First-principles data

At the MACE-MPA-0 (machine-learned potential) level, Ba₂CoAgC (space group P4/mmm) (pressurized to 3 GPa) shows an atomic volume of 24.0 Å³/atom. At the r²SCAN+SOC level, Pd₃AgCu₂ (space group P4/mmm) shows an atomic volume of 14.2 Å³/atom. At the TM level, Ba₃Mg₃SbAs₂H₃ (space group R3) shows an atomic volume of 22.7 Å³/atom. According to EAM (force field), Pd₄Cu (space group Fmmm) has an atomic volume of 14.2 Å³/atom. According to AM05, Mg₂STe (space group R3m) ((0001) biaxial strain, ε = +4.5%) has an atomic volume of 30.0 Å³/atom. At the LDA level, Be2SSe (space group P-4m2) shows an atomic volume of 15.0 Å³/atom. At the PBEsol level, Li₃AgBr₂ (space group I4/mmm) shows an atomic volume of 19.8 Å³/atom. At the LAK level, L10 VPt ((001) biaxial strain, ε = +2%) shows an atomic volume of 14.8 Å³/atom. When unstrained VPt (P4/mmm) is measured, the volume is 14.08 Å³/atom (diffraction). At the r2SCAN level, In₅AlP₄As₂ (space group P3m1) shows an atomic volume of 25.7 Å³/atom. According to PET-OMAD-S (machine-learned potential), silicon dioxide (space group P2₁/c) ((001) biaxial strain, ε = -2.4%) has an atomic volume of 14.4 Å³/atom. When unstrained SiO2 (P3221) is measured, the volume is 12.55 Å³/atom (diffraction). According to PBEsol, Ba₅SSe₄ (space group Immm) has an atomic volume of 34.4 Å³/atom. According to PBEsol, HfNbTa₂Ge₂ (space group Cmcm) (pressurized to 10 GPa) has an atomic volume of 16.6 Å³/atom. According to HSE06, La₂PtCu (space group Amm2) ((100) biaxial strain, ε = -1.2%) has an atomic volume of 25.4 Å³/atom. According to HISS, MgPtNiAl (space group F4̄3m) has an atomic volume of 13.7 Å³/atom. According to HSE06+D3, Rh2Cl2IBr3 (space group P1) has an atomic volume of 26.8 Å³/atom. At the r²SCAN+rVV10 level, LaPbSOCl (space group Pm) shows an atomic volume of 25.6 Å³/atom. At the AM05 level, HfPtPdCu (space group I4̄m2) ((001) biaxial strain, ε = +2.4%) shows an atomic volume of 15.3 Å³/atom. According to optB88-vdW, V₂InC (space group P6₃/mmc) has an atomic volume of 13.4 Å³/atom. At the PBEsol level, ZnTeO₄ (space group P2/c) ((010) biaxial strain, ε = +2.4%) shows an atomic volume of 11.5 Å³/atom. At the PBEsol level, Ag₂AlBSe₄ (space group I4̄) shows an atomic volume of 21.3 Å³/atom. According to PBEsol, Sc2GaAl2N5 (space group I-4m2) has an atomic volume of 12.1 Å³/atom. According to r²SCAN+D4, Ag₃TlBi₂O₆ (space group C2/m) has an atomic volume of 17.5 Å³/atom. At the r2SCAN level, SrZnSi (space group P63/mmc) shows an atomic volume of 23.8 Å³/atom. According to vdW-DF-cx, SrMgAu₂Sn₂ (space group P3̄m1) has an atomic volume of 23.8 Å³/atom.